Computed values

With rev-vdW-DF2, we obtain for the (1 0 1) surface plane of AlPt2Co3 [P4/mmm, tetragonal] (10.4 Å thin film) (remark: doubtful: it includes the strain energy of another functional's geometry) a γ_surf of 2.4 J m⁻².
With SCAN, we obtain for Cs2KRbMg2Cd2Sb4 [Fmm2] a direction-averaged hole mass m_h (harmonic mean) of 0.385 mₑ and a ΔE_mix vs. Pmm2 CsRbMgCdSb2 and Pmm2 CsKMgCdSb2 of -0.107 meV atom⁻¹.
Calculations on Cu substituting for Mn in CoRuMnV [F-43m, cubic] (1/8 substitution) with DFT (PBEsol) yield a ΔE_sub of 0.1 eV.
Calculations on the (11-20) surface plane of AgLuTe2 [P-3m1, trigonal] (10.6 Å thin film) with r²SCAN+SOC yield a valence band maximum below the vacuum level of 5.2 eV.
With DFT (PBEsol), we obtain for neutral He at an interstitial site in Ta2Cr2C3 [P-1, triclinic] (relative to the pure elements, supercell of 35 atoms) (remark: doubtful: it relaxed to a cell whose proportions differ from the given one's by over 8%) a defect formation energy of 3.6 eV.
Calculations on neutral H at an interstitial site in Al6PtSr [P4/mmm, tetragonal] (supercell size: 32 atoms) with DFT (PBEsol) yield a DOS near E_F (about ±0.4 eV) of 0.280 states/eV per atom.
With r²SCAN+D3(BJ), we obtain for the (1 0 0) surface plane of VZnO3 [Pnma, orthorhombic] (10.2 Å thin film) a γ_surf of 1.2 J m⁻².
With DFT (r2SCAN), we obtain for a neutral Pt antisite on the Y site in AgPt3Y2Ge4 [P-4m2, tetragonal] (relative to the pure elements, supercell of 30 atoms) a defect formation energy of 4.0 eV.
Calculations on Se substituting for O (site 2 of 2) in minium (red lead) (1/16 substitution) with rSCAN (remark: doubtful: it includes the strain energy of another functional's geometry) yield a ΔE_sub of 2.2 eV.
In experiments on MgO (Fm-3m), the band gap is 7.8 eV (rock-salt, approximate). With DFT-LDA, we obtain for magnesium oxide [Fm-3m, cubic] a calculated max. energy gap near E_F of 5.038 eV and a calculated E_gap (HOMO-LUMO) of 5.038 eV.
Calculations on the (110) surface of Ta4Ru [I4/m] (10.2 Å film) with hybrid DFT (HSE06) yield a calculated band gap of 0.0 eV.
Calculations on Zn2MgCd3Se5Te [Cm, monoclinic] with PET-MAD-S 1.6+D3(BJ) (machine-learned potential) yield a bulk elastic modulus of 52 GPa.
Calculations on Mg6GeO8 [Fm-3m, cubic] with hybrid DFT (HSE06) yield a calculated band gap of 6.1 eV.
With PET-OMat-S (machine-learned potential), we obtain for HfZr5RuS [P1] a formation energy of -0.5 eV per atom.
Experimentally, Ca3GeO (Imma) has an optical gap of 0.8 eV (from a Tauc plot for a direct gap, at room temperature, by diffuse reflectance, on a pressed powder). Calculations on cubic antiperovskite Ca3GeO [Pm-3m, cubic] with HISS yield a calculated max. energy gap near E_F of 0.772 eV and a calculated E_gap (HOMO-LUMO) of 0.772 eV.
Calculations on the (0 0 1) surface plane of Ga2Ru [Fddd, orthorhombic] (10.8 Å thin film) with DFT (r2SCAN) yield a work function of 4.4 eV.
With DFT (r2SCAN), we obtain for the (11-20) surface plane of AgYSe2 [P-3m1, trigonal] (4.0 Å thin film) a calculated band gap of 1.8 eV.
With PET-MAD-S 1.6+D3(BJ) (machine-learned potential), we obtain for YPSe4 [P-1, triclinic] (remark: without LO-TO splitting) a highest phonon wavenumber at q = 0 (without LO–TO splitting) of 474 cm^-1.
With rev-vdW-DF2, we obtain for the (11-20) surface of LiBa2AgP2 [P-6m2] (4.4 Å film) an EA of 2.3 eV.
With hybrid DFT (HSE06), we obtain for a neutral As vacancy defect in BeLiAs [P63mc, hexagonal] (relative to the pure elements, supercell of 72 atoms) (remark: doubtful: it includes the strain energy of another functional's geometry) a defect formation energy of 4.5 eV.
With mTASK, we obtain for Au2Pt [I4/mmm, tetragonal] a DOS near E_F (about ±0.4 eV) of 0.398 states/eV per atom.
With HISS, we obtain for a neutral Ni vacancy defect (site 2 of 4) in Ni8LaCa3 [R3m, rhombohedral] (supercell size: 36 atoms) a DOS near E_F (about ±0.4 eV) of 0.393 states/eV per atom.
With MS-PBEl, we obtain for WNbS4 [Cm, monoclinic] a DOS near E_F (about ±0.4 eV) of 0.353 states/eV per atom.
With MGGAC, we obtain for BaFe2Ga5 [C2/m] a DOS near E_F (about ±0.4 eV) of 0.498 states/eV per atom, a spin polarization near E_F of -40.51 % and a max. atomic spin moment m_s of 2.283 Bohr magnetons.